Calculated properties

## Sr$_5$MgSe$_6$ (space group #12)
HISS results
calculated band-gap energy: 3.5 eV

## AuRhSe$_2$ (space group #166)
N12 results
calculated band-gap energy: 0.2 eV

## RbLaSTe (space group #160)
r²SCAN results
calculated band-gap energy: 2.1 eV

## Ta$_5$V$_3$W$_2$Ru$_2$ (space group #107)
PBEsol results
calculated band-gap energy: 0.0 eV

## Be6Te5O (space group P31m)
HSE06 results
calculated band-gap energy: 2.1 eV

## NaPS$_2$ (space group #160)
vdW-DF-cx results
calculated band-gap energy: 0.6 eV

## LiCdInSe$_3$ (space group #1)
sX-LDA results
calculated band-gap energy: 1.8 eV

## orthorhombic BeSiN$_2$, +1.6% biaxial strain in the (001) plane, other dimensions held
BLYP results
calculated band-gap energy: 5.5 eV

## Ge$_2$Se (space group #63), at 2 GPa
LDA results
calculated band-gap energy: 0.0 eV

## InGaAl3N5 (space group R3m), +3% biaxial strain in the (0001) plane
CAM-B3LYP results
remark: doubtful: the k-mesh, or the interpolation on it, may be too coarse
calculated band-gap energy: 6.3 eV

## Cd$_2$HgZn$_3$O$_6$ (space group #156)
CAM-B3LYP results
calculated band-gap energy: 3.3 eV

## YLi$_5$F$_8$ (space group #119), on the lattice of LaLi5F8
HSE06 results
remark: doubtful: two programs disagree under PBEsol
calculated band-gap energy: 9.4 eV

## Ga$_2$NP (space group #25)
HSE06 results
calculated band-gap energy: 0.2 eV

## AlSF (space group #129)
HSE06 results
remark: doubtful: so small a gap may close between the k-points
calculated band-gap energy: 0.1 eV

## Ga$_2$Al$_2$BAs$_5$ (space group #160)
MGGAC results
calculated band-gap energy: 1.0 eV

## Zn$_2$SnSe$_4$ (space group #82), at 3 GPa
r2SCAN+D3(BJ)-ATM results
calculated band-gap energy: 1.3 eV

## PdTeSe (space group #14)
rVV10 results
calculated band-gap energy: 0.0 eV

## bromellite (BeO), +2.25% shear strain between [1-100] and [11-20]
PBE0-1/3 results
calculated band-gap energy: 11.2 eV
experimental value: unstrained BeO (P63mc): band gap = 10.6 eV

## MoRu$_3$Cu$_2$ (space group #123)
HSE06 results
calculated band-gap energy: 0.0 eV

## Mg2Si (space group Fm-3m)
PBEsol+D3(BJ) results
remark: doubtful: the gap is so narrow that the bands may be crossed or inverted
calculated band-gap energy: 0.1 eV
experimental value: band gap = 0.77 eV (antifluorite, 0 K)

## BeZn$_3$S$_4$ (space group #160), +0.8% uniaxial strain along [1-100]
HSE06 results
calculated band-gap energy: 3.8 eV

## BaSbO$_3$ (space group #148), on the lattice of BaBiO3
HSE06 results
calculated band-gap energy: 1.6 eV
experimental value: unstrained BaSbO3 (breathing-distorted cubic perovskite, Fm-3m): smallest direct gap = 2.54 eV (powder, 300 K, diffuse reflectance spectroscopy)

## Ba$_2$CoGa (space group #160)
HSE06 results
calculated band-gap energy: 0.0 eV

## AgZn$_2$InSe$_4$ (space group #121)
GLLB-SC results
calculated band-gap energy: 1.3 eV